Calculated properties

Calculations on Ca2PbO4 (Pbam) with DFT-r2SCAN yield a mean atomic volume of 13.8 A^3/atom. Experimentally, Ca2PbO4 (Pbam) has a volume of 13.73 Å³/atom (diffraction). With DFT-r2SCAN, we obtain for cubic pyrochlore Y2Ge2O7 a mean atomic volume of 11.1 A^3/atom. When Y2Ge2O7 (P43212) is measured, the volume is 13.01 Å³/atom (295 K, diffraction).